Calculated properties

PBEsol gives orthorhombic CrSb2 (Pnn2) a density of electronic states g(E) within roughly 0.4 eV on either side of the Fermi level of 0.424 states/eV per atom and a highest spin magnetic moment among all atomic sites of 2.478 Bohr magnetons. Measurements on CrSb2 (marcasite/loellingite type, Pnnm) find an ordered moment of 1.94 μB (for Cr, 4 K, neutron diffraction).
LDA predicts that tetragonal CoHgC4N4Se4 (I-4) (+0.8% biaxial strain parallel to (001)) has a net magnetic moment μ of 0.21 μB per atom.
SevenNet-0 (machine-learned potential) gives cubic GaFeMnV (P-43m) a V/N of 11.9 Å^3/atom.
PBEsol gives orthorhombic Ba4SSe3 (Cmmm) an orientationally averaged effective hole mass (harmonic average) of 0.476 m_e, a modulus of rigidity (Hill average) of 23.47 GPa, a modulus of elasticity (Hill average) of 59.29 GPa, a Hill-averaged Poisson ratio of 0.263 and a polycrystalline longitudinal sound velocity of 3.837 km/s.
PBEsol gives triclinic CrInBF6 (P1) (up-up-down magnetic order) a net magnetic moment μ of 0.15 μB per atom.
vdW-DF2 gives MgPd6In (P4/mmm) an E_f of -0.42 eV per atom.
r2SCAN predicts that orthorhombic Sr3SiO (Pnma) (strained +2.25% in shear between [010] and [001]) has an average nearest-neighbour interatomic distance of 2.683 Å, a minimum first-shell distance around Sr of 2.554 Å and a maximum distance from Sr to its first-shell neighbors of 2.573 Å.
r2SCAN predicts that A15 Ti3Ir (Pm-3n) (+0.75% uniaxial strain along [110]) has a density ρ of 8.938 g/cc, an average nearest-neighbour interatomic distance of 2.544 Å, a minimum first-shell distance around Ir of 2.675 Å, a maximum distance from Ir to its first-shell neighbors of 2.867 Å and a mean lateral strain ε_lat of -0.322 %.
PET-OMat-S (machine-learned potential) predicts that Gd3Co2Zn (P4/mmm) has a B_0 of 58 GPa.
MACE-MPA-0 (machine-learned potential) gives tetragonal Sc2Y2O (P4/mmm) an elastic stiffness coefficient c44 of 66.59 GPa, a Hill-averaged Poisson ratio of 0.240, a polycrystalline longitudinal sound velocity of 5.648 km/s, a shear sound speed (polycrystalline) of 3.302 km/s and a Debye temperature from elastic wave velocities of 389.7 K.
EAM (force field) predicts that tetragonal CuAlCo5 (I4mm) (remark: doubtful: it relaxed to a cell whose proportions differ from the given one's by over 8%) has a modulus of rigidity (Hill average) of 47.79 GPa, a modulus of elasticity (Hill average) of 126.8 GPa, an elastic stiffness coefficient c11 of 201.6 GPa, an elastic stiffness coefficient c12 of 53.04 GPa, an elastic stiffness coefficient c13 of 108.6 GPa and an elastic stiffness coefficient c33 of 158.0 GPa.
r2SCAN gives monoclinic Ag2GeS3 (Cc) (+1.5% biaxial strain parallel to (001)) a V/N of 22.5 Å^3/atom. Experiment gives unstrained Ag2GeS3 (Cmc21) a volume of 22.06 Å³/atom (diffraction).
HSE06+D3 gives monoclinic C8H6Te2 (P21/c) a computed lowest direct band-gap energy E_dir of 2.848 eV.
PBEsol gives rhombohedral In2Sc2BN5 (R3m) a computed electronic band gap of 0.86 eV.
PBEsol gives tetragonal Hf2GeSiO8 (P-4m2) (+1.5% biaxial strain parallel to (001)) (remark: doubtful) a lowest Γ-point phonon frequency excluding acoustic modes (imaginary reported as negative) of -138.4 cm⁻¹.
HSE06+D3(BJ) predicts that monoclinic C5H5F3GaN (P21/c) has a B_0 of 12 GPa.
HISS gives tetragonal Pt9Mn2Mg (P4/mmm) a net magnetic moment μ of 0.95 μB per atom.
PBEsol predicts that Co3Ge (P63/mmc) has a V/N of 10.9 Å^3/atom.
r2SCAN gives monoclinic Na3Rb2Br5 (C2/m) a unit-cell edge length a of 15.72 Å, a unit-cell edge length b of 4.495 Å, a cell parameter along the c axis of 11.25 Å, a density ρ of 3.265 g/cc, an average nearest-neighbour interatomic distance of 2.999 Å and a lattice angle β of the conventional cell of 125.1 °.
PET-OMat-S (machine-learned potential) gives orthorhombic PdTa3 (Cmmm) (remark: without LO-TO splitting) a top zone-centre optical mode of 173 cm⁻¹.
HSE06 gives tetragonal GaInCu2Pd4 (I4/mmm) a density of electronic states g(E) within roughly 0.2 eV on either side of the Fermi level of 0.196 states/eV per atom.
SevenNet-l3i5+D3(BJ) (machine-learned potential) predicts that triclinic SnZrHf2S8 (P1) (ordered variant in P1) has a total energy with respect to the C2/m-ordered phase of 0.382 meV atom⁻¹.
HSE06@PBE predicts that Mg2Zn2SiGeO8 (Cm) (at 12 GPa) has a computed electronic band gap of 4.13 eV.
HSE06 gives rhombohedral AgCo (R-3m) (ε_biax = +1.6% in the (0001) plane, all other strains zero) a computed electronic band gap of 0.00 eV.
LDA+SOC predicts that trigonal IrBaGeO6 (P312) (+2% biaxial strain parallel to (0001)) has a net magnetic moment μ of 0.08 μB per atom.
mBEEF gives trigonal Ti2ScPbBa2O9 (P-3m1) a V/N of 13.3 Å^3/atom.
MACE-MPA-0 (machine-learned potential) predicts that tetragonal CdK2GeO4 (I-4) has an E_f of -1.73 eV per atom.
rVV10+SOC predicts that α-O (C2/m) has a net magnetic moment μ of 1.00 μB per atom.
PBEsol predicts that orthorhombic PdFe3Ir3 (Cmcm) has a density of electronic states g(E) within roughly 0.4 eV on either side of the Fermi level of 1.167 states/eV per atom and a highest spin magnetic moment among all atomic sites of 2.544 Bohr magnetons.
PBEsol gives hexagonal Au2Nb (P6/mmm) (+3% biaxial strain parallel to (0001)) (remark: doubtful) a density of electronic states g(E) within roughly 0.2 eV on either side of the Fermi level of 0.324 states/eV per atom and a ⟨v_F⟩ of 5.312 10⁵ m/s.
optPBE-vdW gives rhombohedral CdGeN2 (R-3m) a lowest Γ-point phonon frequency excluding acoustic modes (imaginary reported as negative) of 76.22 cm⁻¹.
PBEsol predicts that monoclinic Au6PtCoMn (Cm) has a net magnetic moment μ of 0.68 μB per atom.